When InCu7O4 [C2/m] is calculated with PBE, the a is 6.414 Å, the unit-cell parameter b is 6.056 Å and the c-axis length is 9.218 Å. We ran r²SCAN on Ag_{Cd} (next to 1 Se and 3 Te) in Cd₂HgSeTe₂ [P3m1] (1 of 8 replaced) and found that its a is 4.525 Å, its c-axis length is 11.16 Å, its ⟨d⟩ from the doped site to its 4 NNs is 2.716 Å and its volume change per atom is -1.168 %. We ran PBE on Al substituting for Si (next to 3 Li and 4 Si) in Li2ZnSi3 [Cm] (1 in 12) and found that its a is 7.053 Å, its unit-cell parameter b is 4.076 Å, its c-axis length is 6.619 Å, its ⟨d⟩ from the doped site to its 7 NNs is 2.636 Å and its volume change per atom is 1.276 %. We ran PBEsol on ZrGeTe₄ [Cmc2₁] and found that its a is 3.955 Å, its unit-cell parameter b is 15.87 Å, its c-axis length is 10.88 Å, its density ρ is 6.558 g/cc, its average nearest-neighbor distance is 2.731 Å and its smallest interatomic separation is 2.678 Å. Experimentally, it has a = 3.986, b = 15.95, c = 11.021 Å (orthorhombic layered, single crystal XRD, on the paper's own axes). When P substituting for Te (next to 3 Ga) in InGaTe2 [P-6m2] (1 in 16) is calculated with PBE+D3(BJ), the a is 4.178 Å, the c-axis length is 16.68 Å, the ⟨d⟩ from the doped site to its 3 NNs is 2.398 Å and the volume change per atom is -2.902 %. We ran r²SCAN on Ga₆P₃Sb₂As [C2] and found that its a is 12.79 Å, its unit-cell parameter b is 5.701 Å, its c-axis length is 8.094 Å, its density ρ is 4.924 g/cc, its average nearest-neighbor distance is 2.437 Å and its ∠(a, c) of the conventional cell is 108.6 °. When Al₂SeS [R3m] is calculated with PBE+D3(BJ), the a is 3.636 Å, the c-axis length is 23.99 Å, the density ρ is 2.993 g/cc, the average nearest-neighbor distance is 2.382 Å and the avg. interlayer spacing is 7.995 Å. We ran r²SCAN on Ag₂Ti₂SiGe [Pmn2₁] and found that its a is 3.813 Å, its unit-cell parameter b is 6.520 Å and its c-axis length is 7.827 Å. We ran PBEsol on Na₂SeO₃ [P321] and found that its a is 5.592 Å and its c-axis length is 6.324 Å. When Cd_{Al} (site 2 of 2) in Al₄Zr₂C₅ [R3̄m] (8.33% Cd substitution) is calculated with r²SCAN, the a is 3.360 Å, the c-axis length is 41.41 Å, the ⟨d⟩ from the doped site to its 4 NNs is 2.281 Å and the volume change per atom is 2.143 %. When AlBAs2 [R3m] is calculated with PBE, the a is 3.718 Å, the c-axis length is 18.74 Å, the density ρ is 4.166 g/cc, the average nearest-neighbor distance is 2.199 Å and the smallest interatomic separation is 2.087 Å. We ran PBEsol on In₂GaAlN₄ [P3m1] and found that its a is 3.330 Å and its c-axis length is 10.95 Å. When YSc2AlN4 [R3m] is calculated with PBEsol, the a is 3.176 Å and the c-axis length is 30.86 Å. When PdNiGeSi [Pmn21] is calculated with PBEsol, the a is 3.414 Å, the unit-cell parameter b is 5.486 Å and the c-axis length is 5.934 Å. We ran PBE on Li₃Cl₂Br [P3m1] and found that its a is 4.013 Å and its c-axis length is 19.30 Å. When MgZn5O6 [P3m1] is calculated with PBE, the a is 3.287 Å and the c-axis length is 15.80 Å. We ran PBEsol on As_{S} in Cd₂SSe [R3m] (-3% biaxial strain in the (0001) plane (cubic {111}), 14.3% As substitution) and found that its a is 4.086 Å, its c-axis length is 21.42 Å, its ⟨d⟩ from the doped site to its 4 NNs is 2.545 Å and its volume change per atom is 0.806 %. When Sc₅Si₃ [P6₃/mcm] is calculated with PBEsol, the a is 7.831 Å and the c-axis length is 5.754 Å. Measurements on Sc5Si3 (P63/mcm) find a = 7.861, c = 5.812 Å (Mn5Si3 type). When N substituting for O (site 3 of 4) in LaTaO4 [Cmc21] (1 in 16) is calculated with PBE, the a is 3.984 Å, the unit-cell parameter b is 14.85 Å, the c-axis length is 5.685 Å, the mean shortest interatomic distance from the doping site is 2.068 Å and the volume change per atom is -0.205 %. When Fe_{Ni} (next to 8 Al) in MnNi₃Al₂ [P4/mmm] (1 of 12 replaced) is calculated with r²SCAN, the a is 2.894 Å, the c-axis length is 8.571 Å, the ⟨d⟩ from the doped site to its 8 NNs is 2.479 Å and the volume change per atom is 0.203 %. When SrMg2Sb2 [P-3m1] is calculated with r²SCAN, the a is 4.725 Å and the c-axis length is 7.867 Å. As measured, SrMg2Sb2 (P-3m1) has a = 4.701, c = 7.822 Å (polycrystal, powder X-ray diffraction). We ran PBEsol on ZrSiC2 [P3m1] and found that its a is 3.302 Å and its c-axis length is 16.70 Å. When Cu substituting for Co in FeCoPtNi [Pmmm] (25% Cu) is calculated with PBEsol, the a is 3.602 Å, the unit-cell parameter b is 3.630 Å, the c-axis length is 3.667 Å, the ⟨d⟩ from the doped site to its 12 NNs is 2.588 Å and the volume change per atom is 0.627 %. When Si₅Ge₄Sn [Imm2] is calculated with PBE, the a is 4.022 Å, the unit-cell parameter b is 4.028 Å and the c-axis length is 28.50 Å.